First-principles data

crystal  symmetry  case  functional  remark  result  expt.
rock-salt EuTe  #225  -  revPBE  the same as without the splitting, since it is a metal in revPBE  highest Γ phonon frequency (with NAC) 101 cm^-1  EuTe (phase not stated): zone-centre LO phonon 145 cm⁻¹ (1.8 K, resonant Raman scattering)
rhombohedral Sb2Te3  -  -  r²SCAN+D3  -  calculated bandgap 0.31 eV  band gap 0.3 eV (300 K)
CdO  Fm-3m  -  HSE06+D3  -  TO phonon frequency at Γ 274 cm^-1  zone-centre TO phonon 32.5 meV, or 262 cm⁻¹
RbBa2P5O15  Pc  -  HSEsol  -  calculated direct band gap 7.20 eV  -
chalcopyrite GeP2Zn  -  -  r²SCAN0  -  volume 19.8 Å³ per atom  volume 20.05 Å³/atom (diffraction)
PtS  #131  -  PET-OMat (a learned potential that was trained on PBE), at its own relaxed structure and not DFT's  -  ΔEf -0.42 eV/atom  formation enthalpy -20.18 kcal/mol (298 K)
O4Os  #15  -  PBE+D3  -  ΔEf -1.02 eV/atom  formation enthalpy -94.2 kcal/mol (yellow, 298 K)
CMo2  #60  -  r²SCAN0  -  ΔEf -0.10 eV/atom  formation enthalpy -52.3 kJ/mol (orthorhombic, 298 K)
EuF3  Pnma  -  B3LYP  -  spin magnetic moment of Eu 5.89 μ_B  -
Al5Er3O12  #230  -  revTPSS  -  volume 10.7 Å³ per atom  volume 10.78 Å³/atom (293 K, diffraction)
cubic perovskite F3KMg  -  -  PBE+D3  -  highest Γ phonon frequency (with NAC) 543 cm^-1  -
PbCl2-type Cl2Sn  -  geometry optimized at the r²SCAN+rVV10 level  HSE06 with spin-orbit coupling  -  calculated direct band gap 4.10 eV  band gap 3.9 eV (300 K, diffuse reflectance)